Calculated properties

tetragonal ScNbP2 (scandium niobium phosphide) [P4/mmm, #123] was studied in r2SCAN meta-GGA, where its V/N equals 17.2 Å^3/atom.
tetragonal ZnCdTe2 (zinc cadmium telluride) [P-4m2, #115] (uniaxial [110] strain of +1.5%) was studied in DFT (PBEsol), where its V/N equals 31.1 Å^3/atom.
When Ca2In (Pnma) is measured, the volume is 32.53 Å³/atom (diffraction). Within BEEF-vdW, orthorhombic Ca2In intermetallic [Cmc21, #36] is found to have a V/N of 34.4 Å^3/atom.
Within WC, cubic Fe6PtPd intermetallic [Fm-3m, #225] is found to have a V/N of 12.4 Å^3/atom.
rhombohedral In4Se3 (indium selenide) [R-3m, #166] was studied in DFT (PBEsol), where its V/N equals 25.4 Å^3/atom.
Experiment gives URhAl (P-62m) a volume of 18.79 Å³/atom (diffraction). Within N12, URhAl [P-62m] is found to have a V/N of 18.4 Å^3/atom.
Experiment gives AuCu3 (Pm-3m) a volume of 13.08 Å³/atom (diffraction). Within r2SCAN meta-GGA, L12 AuCu3 [Pm-3m, #221] is found to have a V/N of 13.0 Å^3/atom.
Within DFT (PBEsol), orthorhombic CaGa2Se2Te2 [Cccm, #66] (under biaxial strain of +2.4% in the (001) plane) is found to have a V/N of 28.5 Å^3/atom.
Within r2SCAN meta-GGA, CrBO4 [I-4] is found to have a V/N of 12.3 Å^3/atom.
trigonal TiNbInC (titanium niobium indium carbide) [P-3m1, #164] was studied in DFT (PBEsol), where its V/N equals 15.1 Å^3/atom.
Within DFT (PBEsol), RuCo2Ni2Si10 [R3m] is found to have a V/N of 13.1 Å^3/atom.
Within DFT (PBEsol), BaAl2ZrO6 [P21/c] is found to have a V/N of 13.6 Å^3/atom.
Within r2SCAN meta-GGA, tetragonal Pb4S3Se2Sn [I4/mmm, #139] (under an applied pressure of 4 GPa) is found to have a V/N of 25.8 Å^3/atom.
monoclinic CuLuSSe [C2/m, #12] was studied in r2SCAN meta-GGA, where its V/N equals 21.1 Å^3/atom.
Experiment gives SbTeU (P4/nmm) a volume of 28.15 Å³/atom (diffraction). tetragonal SbTeU [P4/nmm, #129] was studied in PET-OMat-S (machine-learned potential), where its V/N equals 28.2 Å^3/atom.
In the lab, C20H20S2 (P-1) shows a volume of 10.03 Å³/atom (300 K, diffraction). Within PET-MAD-S 1.6+D3(BJ) (machine-learned potential), triclinic C20H20S2 [P-1, #2] is found to have a V/N of 9.5 Å^3/atom.
Within SevenNet-0 (machine-learned potential), tetragonal CoRu8 intermetallic [I4/mmm, #139] is found to have a V/N of 13.7 Å^3/atom.
Experimentally, RuSc (Pm-3m) has a volume of 16.43 Å³/atom (diffraction). B2 RuSc was studied in WC, where its V/N equals 16.0 Å^3/atom.
Measurements on MgTiO3 (R-3) find a volume of 10.26 Å³/atom (diffraction). MgTiO3 [R32] (R32 order with 12% unlike pairs) was studied in MACE-MPA-0 (machine-learned potential), where its V/N equals 11.2 Å^3/atom.
3R-InSe (under biaxial strain of -2.4% in the (10-10) plane) was studied in MACE-MPA-0+D3(BJ) (machine-learned potential), where its V/N equals 29.1 Å^3/atom.
Sr2Rh3Pt [R-3m] (at 2.5 GPa) was studied in CHGNet 0.3.0 (machine-learned potential), where its V/N equals 19.4 Å^3/atom.
cubic NaAg3HfS4 (sodium silver hafnium sulfide) [P-43m, #215] was studied in r2SCAN meta-GGA, where its V/N equals 25.3 Å^3/atom.
Within SevenNet-l3i5 (machine-learned potential), La2Ga2In2O [I4/mmm] is found to have a V/N of 24.5 Å^3/atom.
As measured, GaIr (Pm-3m) has a volume of 13.55 Å³/atom (diffraction). B2 GaIr was studied in PET-MAD-S 1.6 (machine-learned potential), where its V/N equals 13.8 Å^3/atom.